Calculated properties

Si3N4 [P63/m], at 20 GPa, started as P63 | PET-MAD-S 1.6 (machine-learned potential) | volume: 10 A^3/atom; vs experiment: Si3N4 (P63/m) at ambient pressure: volume 10.40 Å³/atom (295 K, diffraction)